Q: What does GGA-PBEsol give for K4WO5 (space group I4) (+2% biaxial strain in the (110) plane)?
A: The volume is 18 Å³ per atom.

Experiment gives PtSn (P63/mmc) a volume of 19.81 Å³/atom (diffraction).
Q: What does GGA-PBEsol give for NiAs-type PtSn (space group P6_3/mmc)?
A: The volume is 20 Å³ per atom.

Task: estimate the GGA-PBEsol result for MoRu3Si2 (space group P4/mmm).
Answer: volume 13 Å³ per atom

Q: What does CHGNet 0.3.0+D3(BJ) (machine-learned potential) give for arsane (AsH3) (space group Ama2)?
A: The volume is 11 Å³ per atom.

Task: estimate the r²SCAN result for In3AlAs2Sb2 (space group P-4m2).
Answer: volume 30 Å³ per atom

Q: What does PET-OMAD-S (machine-learned potential) give for CdAl4Sb4Te (space group R3m)?
A: The volume is 30 Å³ per atom.

Task: estimate the r²SCAN result for Y4AlSb5 (space group I4/m).
Answer: volume 29 Å³ per atom

Task: estimate the SevenNet-l3i5 (machine-learned potential) result for Au9In3Bi2Sb (space group R3) (at 8 GPa).
Answer: volume 22 Å³ per atom

Task: estimate the r²SCAN result for VBAsO (space group P4/nmm).
Answer: volume 14 Å³ per atom

Task: estimate the HSE result for K2SiAsP (space group Ima2).
Answer: volume 29 Å³ per atom

Task: estimate the PET-MAD-S 1.6 (machine-learned potential) result for Ba4SiI4 (space group C2/m).
Answer: volume 48 Å³ per atom

Task: estimate the HSEsol result for HfW2N3 (space group P2_1/m).
Answer: volume 10 Å³ per atom

Measurements on Cs2KAgF6 (Fm-3m) find a volume of 19.31 Å³/atom (diffraction).
Q: What does SevenNet-0 (machine-learned potential) give for Cs2KAgF6 (space group Fm-3m)?
A: The volume is 21 Å³ per atom.

Task: estimate the r²SCAN result for KRb3Li4Te4 (space group I4mm) (-0.5% biaxial strain in the (001) plane).
Answer: volume 32 Å³ per atom

Q: What does MACE-MPA-0 (machine-learned potential) give for InCr4NiSe8 (space group F-43m) (+2.25% uniaxial strain along [001])?
A: The volume is 21 Å³ per atom.

Measurements on ZnN4H8Cl2 (C2/m) find a volume of 9.44 Å³/atom (diffraction).
Q: What does r²SCAN give for ZnN4H8Cl2 (space group C2/m)?
A: The volume is 9 Å³ per atom.

Task: estimate the r²SCAN result for Ni3Au2Ga2 (space group R-3m).
Answer: volume 14 Å³ per atom

Task: estimate the GGA-PBEsol result for K2BaPtO4 (space group I-4m2) (+1% biaxial strain in the (001) plane).
Answer: volume 17 Å³ per atom

Task: estimate the mBEEF result for Sr2Pd4As3 (space group I-4m2) (at 2 GPa).
Answer: volume 20 Å³ per atom

Task: estimate the MACE-MPA-0 (machine-learned potential) result for CaTiAs2O8 (space group C2/m).
Answer: volume 14 Å³ per atom

Q: What does r2SCAN+SOC give for Ga4SbAs3 (space group Cm) (+3% uniaxial strain along [001])?
A: The volume is 25 Å³ per atom.

Task: estimate the GGA-PBEsol result for CaMgSb (space group I4/mmm) (-1% uniaxial strain along [001]).
Answer: volume 26 Å³ per atom

In experiments on KCdN3O6 (R3), the volume is 13.80 Å³/atom (diffraction).
Task: estimate the CAM-B3LYP result for KCdN3O6 (space group R3).
Answer: volume 14 Å³ per atom

Task: estimate the GGA-PBEsol result for Mg3Al2S5Se (space group R3).
Answer: volume 23 Å³ per atom

As measured, unstrained Bi2Te3 (R-3m) has a volume of 33.87 Å³/atom (diffraction).
Q: What does PET-OMAD-S+D3(BJ) (machine-learned potential) give for Bi2Te3 (space group P-3m1) (-2% biaxial strain in the (0001) plane)?
A: The volume is 31 Å³ per atom.

Task: estimate the GGA-PBEsol result for cobalt phosphosulphide (CoPS) (space group P2_1/c).
Answer: volume 13 Å³ per atom

Task: estimate the GGA-PBEsol result for Mg2GaSbN4 (space group Pmc21).
Answer: volume 13 Å³ per atom

Task: estimate the MACE-MPA-0 (machine-learned potential) result for Ti2V2C3 (space group R3m).
Answer: volume 11 Å³ per atom

Q: What does r²SCAN give for Ti2NbCu6Al3 (space group P4/mmm) (-0.5% biaxial strain in the (001) plane) (remark: doubtful)?
A: The volume is 14 Å³ per atom.

Q: What does PET-OMat-S (machine-learned potential) give for Ti5VSn2O2 (space group Amm2) (at 9 GPa) (remark: doubtful: it relaxed to a cell whose proportions differ from the given one's by over 8%)?
A: The volume is 14 Å³ per atom.

Task: estimate the PET-OMat-S (machine-learned potential) result for ZrWCrC (space group P-6m2).
Answer: volume 14 Å³ per atom

As measured, TiS (R-3m) has a volume of 14.86 Å³/atom (diffraction).
Q: What does r²SCAN give for titanium(II) sulfide (TiS) (space group P-6m2)?
A: The volume is 15 Å³ per atom.